Ce2YScO6 (P3m1), at 6 GPa by LAK → maximum local spin moment 0.984 Bohr magnetons
TiVB (Pnma) by DFT-PBE → maximum local spin moment 0.000 Bohr magnetons
monoclinic Mn₃Sn₂O₉ (Cc) by PBE+U → maximum local spin moment 3.820 Bohr magnetons
LiNbO3-type NiTiO₃, +2% biaxial strain parallel to (0001), zero out-of-plane strain by DFT-PBE → maximum local spin moment 1.457 Bohr magnetons, ΔE vs. the undeformed cell 9.426 meV per atom, avg. in-plane stress (+ = tension) 7.483 GPa [lab value: unstrained NiTiO3 (R-3): ordered moment = 2.3 μB (for Ni, neutron diffraction)]
monoclinic LiMnZr₂F₁₁ (C2/m) by PBE+U → maximum local spin moment 4.690 Bohr magnetons
rhombohedral CdMnS₂ (R3̄m) by DFT-PBEsol → maximum local spin moment 4.322 Bohr magnetons
Fe (Fm-3m) by WC (remark: doubtful) → maximum local spin moment 0.593 Bohr magnetons [lab value: Fe (γ (fcc)): ordered moment = 0.7 μB (for Fe, precipitates in fcc copper, 1.5-4.6 K, neutron diffraction)]
orthorhombic LiCuNiO₂ (Pnma) by PBE+U → maximum local spin moment 1.260 Bohr magnetons
tetragonal CrVO₄ (I4₁md) by revTPSS → maximum local spin moment 2.456 Bohr magnetons [lab value: CrVO4 (CrVO4 type, Cmcm): ordered moment = 2.1 μB (for Cr, neutron diffraction)]
rhombohedral Ba₂LaRuO₆ (R3̄) by DFT-PBE → maximum local spin moment 1.992 Bohr magnetons [lab value: Ba2LaRuO6 (P-1): ordered moment = 1.96 μB (powder, for Ru, neutron diffraction)]
K2VO3 (Cmcm) by DFT-r2SCAN → maximum local spin moment 1.030 Bohr magnetons
rhombohedral MnZnTi₂O₆ (R3) by PBEsol+U → maximum local spin moment 4.595 Bohr magnetons